Calculated properties

1. Ba2ZrO4 (space group I4/mmm, no. 139): r2SCAN+rVV10 volume 16.9 Å³ per atom
2. CsCuO2 (space group C2/c, no. 15): r2SCAN+U volume 22.0 Å³ per atom [measured: CsCuO2 (Cmcm): volume 21.59 Å³/atom (diffraction)]
3. ScMn2Sn (space group Fm-3m, no. 225): r2SCAN volume 17.6 Å³ per atom
4. Ti3VS4 (space group P-3m1, no. 164): r2SCAN+D4 volume 15.0 Å³ per atom
5. Ag3Co2F7 (space group P1, no. 1): r2SCAN+U volume 13.0 Å³ per atom
6. Sm2WSiO8 (space group I-4m2, no. 119): r2SCAN volume 14.1 Å³ per atom
7. Mn2SnO6 (space group P42/mnm, no. 136): r2SCAN volume 10.1 Å³ per atom
8. Rb3ScV2O8 (space group P-3m1, no. 164): r2SCAN+rVV10 volume 16.1 Å³ per atom
9. SrLaNiO4 (space group I4mm, no. 107): PBE volume 13.1 Å³ per atom
10. Li5Sn (space group Cmcm): r2SCAN volume 17.7 Å³ per atom
11. W2FeCoSi2 (space group Ama2), no spin: r2SCAN volume 12.0 Å³ per atom
12. ThBi2 (space group P4/nmm): r2SCAN+rVV10 volume 31.7 Å³ per atom [measured: volume 31.27 Å³/atom (diffraction)]
13. Zr5Pt3O (space group P63/mcm, no. 193): r2SCAN volume 17.4 Å³ per atom
14. Ni2Pt2Cd (space group I4/mmm, no. 139): r2SCAN volume 14.1 Å³ per atom
15. C5H7S2Br (space group P-1, no. 2): r2SCAN+D4 volume 12.1 Å³ per atom
16. gamma-LiFeO2 (space group I41/amd): HSE06 volume 8.9 Å³ per atom
17. Sr3Ni2O6 (space group R-3c, no. 167): r2SCAN+U volume 12.7 Å³ per atom
18. BaWN3 (space group P21/c, no. 14): r2SCAN volume 16.8 Å³ per atom
19. LaGa2Ge2 (space group I4/mmm, no. 139): PBE volume 22.0 Å³ per atom
20. LaNi3In6 (space group Pmmn, no. 59): r2SCAN volume 20.1 Å³ per atom [measured: volume 20.12 Å³/atom (diffraction)]
21. AcNbO4 (space group P2/c, no. 13): r2SCAN volume 14.8 Å³ per atom
22. CsCr3O8 (space group P-3m1, no. 164): PBE+U volume 18.1 Å³ per atom [measured: CsCr3O8 (Pnma): volume 15.12 Å³/atom (diffraction)]
23. Ti2TcZn (space group Fm-3m, no. 225): r2SCAN volume 15.0 Å³ per atom
24. Ga2SeS2 (space group R3m, no. 160): r2SCAN+rVV10 volume 21.2 Å³ per atom
25. BaSrTi2O6 (space group R3m, no. 160): r2SCAN volume 12.5 Å³ per atom
26. Cs3Au2N3 (space group C2/m, no. 12): r2SCAN volume 30.0 Å³ per atom
27. CsTiO(PO4) (space group P-3, no. 147): r2SCAN volume 16.9 Å³ per atom
28. Mn3Rh4Bi (space group Im-3m, no. 229): r2SCAN+rVV10 volume 15.1 Å³ per atom
29. RbPtCrF6 (space group F-43m, no. 216): r2SCAN volume 15.6 Å³ per atom
30. SrCaCo2O5 (space group Pmc21, no. 26): r2SCAN volume 12.5 Å³ per atom
31. KSbCl6 (space group R-3, no. 148): PBE volume 33.1 Å³ per atom
32. MnTi7Ta2O20 (space group Cmmm): r2SCAN+U volume 10.8 Å³ per atom